Computed values

Q: What does GGA-PBE give for ordered Si0.5Ge0.5 in Cm?
A: The calculated lowest direct band-gap energy E_dir is 0.529 eV.

Task: estimate the GGA-PBEsol result for IrSi in Pm-3m.
Answer: theoretical density 13.83 g/cm^3, average nearest-neighbor distance ⟨dNN⟩ 2.580 Å, unit-cell edge length a 2.979 Å and minimum Ir–neighbor distance d_min 2.580 Å
In the lab, IrSi (Pnma) shows a density of 13.1 g/cm³.

Task: estimate the PET-OMAD-S (machine-learned potential) result for sodium bismuth disulfide in R-3m (-1.5% biaxial (0001) strain at constant perpendicular cell length).
Answer: lowest q = 0 optical phonon frequency ν_opt (minus sign if imaginary) 99.34 cm^-1

Q: What does HSE03 give for MgZnSi4O10 in Amm2?
A: The calculated lowest direct band-gap energy E_dir is 5.850 eV.

Task: estimate the r²SCAN result for TiCoCu2Al2 in Amm2.
Answer: near-Fermi-level density of states (DOS, window half-width ≈ 0.2 eV) 0.489 states/eV per atom

Q: What does PET-MAD-S 1.6 (machine-learned potential) give for CdMg4S3Se2 in R3m?
A: The shear modulus (VRH average) is 18.76 GPa, the polycrystalline Young's modulus (Hill) is 50.40 GPa, the C11 is 80.70 GPa, the C12 is 44.50 GPa, the C13 is 36.04 GPa and the C33 is 88.31 GPa.

Task: estimate the PBE+D3(BJ) result for ordered W0.5Mo0.5S2 in P-6m2 (pressure: 1 GPa).
Answer: static relative permittivity 13

Task: estimate the LDA result for a sheet of Sc2Ge2Se5.
Answer: ionization potential (IP) 5.9 eV

Q: What does MACE-MPA-0 (machine-learned potential) give for MgOP4Y4 in P-43m?
A: The shear modulus (VRH average) is 31.44 GPa, the polycrystalline Young's modulus (Hill) is 82.41 GPa, the C11 is 84.19 GPa, the C12 is 66.67 GPa and the C44 is 68.35 GPa.

Task: estimate the GGA-PBEsol result for a nanosheet of S2Se2VW.
Answer: near-Fermi-level density of states (DOS, window half-width ≈ 0.2 eV) 0.583 states/eV per atom

Q: What does CHGNet 0.3.0 (machine-learned potential) give for CdPbSSe in R3m ((0001) in-plane biaxial strain of +1.6%)?
A: The V/N is 26 A^3/atom.

Q: What does GW (G0W0@LDA) give for tin platinum sulfide (SnPtS4) in P3m1 ((0001) in-plane biaxial strain of +1.6%)?
A: The calculated band-gap energy is 1.1 eV.

Task: estimate the LDA result for ordered Ge2.5Si0.5N4 in I-4.
Answer: me* 0.28 mₑ

Q: What does GGA-PBE give for PSN in P4/mmm (remark: doubtful: it includes the strain energy of another functional's geometry)?
A: The ΔHf is -2.3 eV/atom.

Q: What does GGA-PBE give for indium gallium aluminum oxide (InGa2AlO6) in R3 ((0001) in-plane biaxial strain of -1.5%)?
A: The V/N is 10 A^3/atom.

Q: What does r2SCAN+D3(BJ) give for ZrNCl in R-3m?
A: The directional harmonic mean hole mass ⟨1/mh*⟩⁻¹ is 0.962 mₑ.

Task: estimate the PBE+D4 result for γ-silver monoiodide (+3% biaxial (001) strain at constant perpendicular cell length).
Answer: relative permittivity εr (electronic contribution, averaged over directions) 4.907 and direction-averaged n(0) 2.215
When unstrained AgI (sphalerite, F-43m) is measured, the refractive index is 2.22 (at 589 nm). When unstrained AgI (zincblende, F-43m) is measured, the electronic permittivity is 4.9.

Q: What does GGA-PBE give for rock-salt lithium bromide in Fm-3m?
A: The static relative permittivity is 17.
Experimentally, LiBr (Fm-3m) has a static permittivity of 13.2 (single crystal, 293 K, at 1 kHz).

Task: estimate the CHGNet 0.3.0+D3(BJ) (machine-learned potential) result for barium strontium hafnium oxide (BaSrHf2O6) in P4/mmm (uniaxially strained by +1% along [001]).
Answer: V/N 14 A^3/atom

Task: estimate the GGA-PBEsol result for GeTi3C3Sn in Pm.
Answer: theoretical density 5.081 g/cm^3, average nearest-neighbor distance ⟨dNN⟩ 2.046 Å, unit-cell edge length a 5.674 Å, b lattice parameter 3.558 Å, cell length c 6.546 Å and ∠(a, c) of the conventional cell 113.5 degrees

Task: estimate the GGA-PBEsol result for Ge3O8Zr in C222 (-3% biaxial (100) strain at constant perpendicular cell length) (remark: doubtful).
Answer: directional harmonic mean hole mass ⟨1/mh*⟩⁻¹ 2.173 mₑ

Task: estimate the GGA-PBE result for strontium calcium platinum oxide (SrCaPt6O8) in Pm-3.
Answer: unit-cell edge length a 5.886 Å, theoretical density 11.61 g/cm^3 and average nearest-neighbor distance ⟨dNN⟩ 2.140 Å

Task: estimate the PBE+U result for EuAuAl intermetallic in Pnma.
Answer: net spin moment 2.4 Bohr magnetons per atom

Q: What does optB88-vdW give for GeSb2SeTe3 in R3m ((0001) in-plane biaxial strain of -1.5%) (remark: doubtful: the gap is so narrow that the bands may be crossed or inverted)?
A: The calculated lowest direct band-gap energy E_dir is 0.180 eV.

Q: What does PET-OMat-S (machine-learned potential) give for zirconium disulphide in P-3m1 (remark: doubtful: it includes the strain energy of another functional's geometry)?
A: The ΔHf is -1.5 eV/atom.
In experiments on it, the formation enthalpy is -135.3 kcal/mol, or -1.956 eV/atom (298 K).

Q: What does r²SCAN give for ordered Nb0.25Ta0.75Si in Pmm2?
A: The near-Fermi-level density of states (DOS, window half-width ≈ 0.2 eV) is 0.336 states/eV per atom.

Q: What does r2SCAN+SOC give for B4Ge in R-3m?
A: The ΔHf is 0.3 eV/atom.

Task: estimate the GGA-PBEsol result for a nanosheet of H2MnO2 (under an in-plane biaxial strain of +2%) (remark: doubtful).
Answer: lowest q = 0 optical phonon frequency ν_opt (minus sign if imaginary) 200.5 cm^-1

Q: What does PBEsol+D3 give for α-cristobalite-like carbon dioxide in P41212?
A: The V/N is 7 A^3/atom.
In experiments on CO2 (Pa-3), the volume is 14.82 Å³/atom (150 K, diffraction).

Q: What does GGA-PBE give for rhombohedral elemental bismuth?
A: The V/N is 37 A^3/atom.
In experiments on it, the volume is 35.39 Å³/atom (diffraction).

Task: estimate the GGA-PBEsol result for Ta5Hf3C8 in R-3m.
Answer: ΔHf -0.8 eV/atom

Q: What does r²SCAN give for Br3Li6N in I4/m?
A: The me* is 0.36 mₑ.